formula, space group, system, method, volume [Å³ per atom], measured
orthorhombic Cd3SeS2, Cmc21, -, Stillinger-Weber (force field), 25.8, -
monoclinic Cd2ZnBeS2Se2, Pm, -, PET-OMAD-S (machine-learned potential), 21.9, -
trigonal BiPbCsF6, P312, -, r2SCAN, 24.4, -
rocksalt zirconium nitride, -, -1.6% biaxial strain in the (111) plane, r2SCAN, 11.8, unstrained ZrN (Fm-3m): volume = 11.99 Å³/atom (diffraction)
orthorhombic Cd3BeSe2Te2, Cmm2, -, r2SCAN, 28.5, -
tetragonal MnFr2I2Cl4, I4/mmm, -0.5% biaxial strain in the (001) plane, r²SCAN+rVV10, 32.7, -
hexagonal GaTa4GeC2, P-6m2, -, r²SCAN+D3(BJ)-ATM+SOC, 14.0, -
tetragonal ordered Mg0.5Cd0.5Se, I-42d, -, r2SCAN, 27.5, -
trigonal Ta4CP2N, P-3m1, -, vdW-DF3-opt2, 13.3, -
BaCuGa, P-6m2, -, vdW-DF3-opt1, 25.4, -
monoclinic Zn6Se5O, Pm, -, SevenNet-0 (machine-learned potential), 21.5, -
antifluorite rubidium telluride, Fm-3m, -, WC, 50.2, -